DFT results

Cu<sub>4</sub>BaAs<sub>2</sub> (Cmmm), pressure: 10 GPa; PET-OMAD-S (machine-learned potential); atomic volume: 16 A^3/atom [measured: Cu4BaAs2 (R-3m) at ambient pressure: volume = 18.09 Å³/atom (diffraction)]